Lattice constant a: calculated and measured

Cs2MnF5 (P4/mmm)
- calculated, DFT-HSE06: 6.474 Å
- measured: 6.42 Å (298 K, X-ray diffraction)

CeAg2Ge2 (I4/mmm)
- calculated, DFT-PBEsol: 4.239 Å
- measured: 4.296 Å (CeAl2Ga2 type)
- measured: 4.301 Å (tetragonal ThCr2Si2-type, 300 K, powder XRD)
- measured: 4.279 Å (1.5 K, neutron powder diffraction)

Zintl phase NaIn
- calculated, DFT-PBE: 7.461 Å
- calculated, DFT-PBEsol: 7.312 Å
- measured: 7.312 Å (NaTl type (B32))
- measured: 7.3 Å (NaTl type)

La5AgPb3 (P63/mcm)
- calculated, DFT-r2SCAN: 9.846 Å
- measured: 9.774 Å (powder X-ray diffraction)
- measured: 9.773 Å (powder X-ray diffraction)

Sn4As3 (R-3m)
- calculated, PBE0: 4.091 Å
- calculated, DFT-PBEsol: 4.083 Å
- calculated, DFT-PBE: 4.149 Å
- calculated, DFT (LDA): 4.051 Å
- calculated, DFT-r2SCAN: 4.11 Å
- measured: 4.09 Å (laitakarite type)

SrCd2P2 (P-3m1)
- calculated, DFT-PBEsol: 4.315 Å
- calculated, DFT-r2SCAN: 4.358 Å
- calculated, DFT-PBE: 4.38 Å
- measured: 4.338 Å (powder, Guinier X-ray diffraction)

pyrite-type CdS2 (Pa-3)
- calculated, DFT-r2SCAN: 6.349 Å
- calculated, DFT-PBE: 6.404 Å
- calculated, DFT-PBEsol: 6.286 Å
- measured: 6.303 Å (pyrite)
- measured: 6.303 Å (powder)

UGeSe (I4/mmm)
- calculated, DFT-PBEsol: 3.902 Å
- measured: 3.932 Å (X-ray powder diffraction)
- measured: 3.933 Å (UGeTe type, X-ray powder diffraction)